DFT results

Compound; Symmetry; System; Method; Cell volume per atom [Å³ per atom]; measured
InAsSe3; R-3, #148; -; r2SCAN+rVV10; 26; -
Sr2LaAlO5; P2_1/m, #11; without spin polarization; r2SCAN+U; 14; -
ZnSnSiO5; C2/c; -; r2SCAN+rVV10; 12; -
ZrTiGe2N5; P2_1/m, #11; -; r²SCAN; 12; -
VCr3Mn; Cmmm; -; r²SCAN; 13; -
ZrB3; C2/m, #12; -; r²SCAN; 9; -
NbAsS5; P-1, #2; -; r2SCAN+rVV10; 23; -
HfMo; Pm-3m; no spin; r²SCAN; 18; -
KAuO2; P21/c; -; r²SCAN; 16; KAuO2 (Pmmm): volume 15.75 Å³/atom (diffraction)
Al2SiO5; C2/m, #12; -; r²SCAN; 9; Al2SiO5 (P-1): volume 9.17 Å³/atom (diffraction)
WRuIr2Pt; P2_1/m, #11; -; r²SCAN; 14; -
Cu3TaO4; I-4, #82; -; r²SCAN; 13; -